Computed values

formula	space group	system	functional	V/N [A^3/atom]	experiment
V$_{2}$Rh$_{4}$ZnGa	P4/mmm	-	GGA-PBE	13.8	-
BaAu$_{8}$As	Immm	-	r²SCAN	21.2	-
MnCoAs	P4/nmm	-	r²SCAN	13.8	-
LiMgInO$_{3}$	Imm2	-	HSE	10.2	-
TbCuO2	R-3m	-	r²SCAN	15.5	-
RbMn$_{2}$AsS	Cmmm	-	r²SCAN+rVV10	23.5	-
CsLaCuTe$_{3}$	Cmcm	-	r²SCAN+rVV10	36.5	-
Ta$_{5}$NiGa$_{2}$	I4/mcm	-	r²SCAN	16.1	-
CoCl$_{2}$	P4$_{2}$/nmc	-	r²SCAN	24.5	CoCl2 (R-3m): volume = 21.09 Å³/atom (diffraction)
LiLaEuCd	F$\bar{4}$3m	-	r²SCAN	30.4	-
MgTiN$_{2}$	R$\bar{3}$m	-	GGA-PBE	9.9	-
AgGdS2	R-3m	-	GGA-PBE	21.9	AgGdS2 (P21): volume = 22.65 Å³/atom (diffraction)
Li$_{3}$Co$_{3}$Te$_{2}$O$_{12}$	P$\bar{1}$	-	r²SCAN+rVV10	9.6	-
Na2UF6	P-1	-	r²SCAN+U	12.8	Na2UF6 (P3): volume = 13.01 Å³/atom (diffraction)
Mn$_{4}$Pt$_{9}$Au$_{3}$	Pm$\bar{3}$m	-	r²SCAN	15.4	-
Th$_{2}$FeOs$_{3}$	P6$_{3}$/mmc	-	r²SCAN	18.7	-
Ce$_{2}$Pt$_{8}$Zn$_{9}$	R$\bar{3}$m	-	GGA-PBE	16.5	-
NaB$_{2}$H$_{7}$	C2	-	r²SCAN	8.9	-
CoMnPN3	Cm	-	r²SCAN+rVV10	10.5	-
VMoC2	R-3m	-	r²SCAN	9.6	-
Hf$_{4}$Co$_{3}$As$_{4}$	P$\bar{4}$3m	ISPIN = 1	r²SCAN	16.6	-
TaTe$_{2}$	R$\bar{3}$m	-	r²SCAN+D3	27.2	TaTe2 (C2/m): volume = 26.32 Å³/atom (diffraction)
Ta$_{5}$Ge$_{2}$C$_{3}$	R$\bar{3}$m	-	GGA-PBE	13.7	-
ScAsO$_{4}$	Cmmm	-	GGA-PBE	10.9	-